First-principles data

| Crystal | Symmetry | System | Theory | Remark | VBM depth below vacuum [eV] | experiment |
|---|---|---|---|---|---|---|
| rock-salt BaSe | Fm-3m | (110) surface, 9.3 Å film | PBE | - | 3.94 | BaSe (cubic, Fm-3m): ionisation energy = 4.7 eV (298 K, photoelectric threshold) |
| β-Ge3N4 | P63/m | (0001) surface, 4.6 Å film | PBE | - | 5.92 | - |
| WSSe | No. 160 | 2D sheet, 2 layers | LDA | doubtful | 4.66 | - |
| ordered SnS0.5Se0.5 (100) | No. 31 | 4.1 Å film | PBEsol | - | 4.95 | - |
| ordered Mg0.25Cd0.75O (010) | No. 38 | 13.0 Å film | HSE06 | doubtful: the cells may differ in a second way, such as a distortion that only some of them made, so their differences needn't come from the stated change | 6.34 | - |
| ZrSiO4 | I41/amd | (110) surface, 7.1 Å film | PBE | - | 7.75 | - |
| cadmium(II) chloride | No. 166 | 2D sheet, 1 layer | PBE | - | 7.98 | - |
| monoclinic magnesium tungsten oxide (010) | - | 5.8 Å film | PBE | - | 7.14 | - |
| wurtzite AlP | P63mc | (11-20) surface, 5.8 Å film | r2SCAN | - | 6.00 | - |
| HfSe2 | - | sheet | optB88-vdW | - | 5.89 | - |
| zinc-blende gallium(III) phosphide (110) | - | 3.9 Å film | PBE | - | 5.61 | ionisation energy = 5.95 eV ((110) face) |
| MoSTe | R3m | sheet, 1 layer | LDA | doubtful | 6.07 | - |
| beta-gallium(II) sulfide | No. 194 | 2D sheet, 1 layer | HSE06@PBE | - | 6.80 | GaS (P63/mmc): ionisation energy = 6.5 eV |
| rhombohedral tungsten disulphide | - | 2D sheet, 2 layers | PBE | doubtful | 5.13 | WS2 (R3m): ionisation energy = 5.74 eV (film, 1 layer) |
| Sb4S3Te3 | C2/m | (010) surface, 8.2 Å film | HSE06+D3(BJ) | - | 5.58 | - |
| monoclinic hafnia (001) | - | 7.9 Å film | PBE | - | 7.14 | - |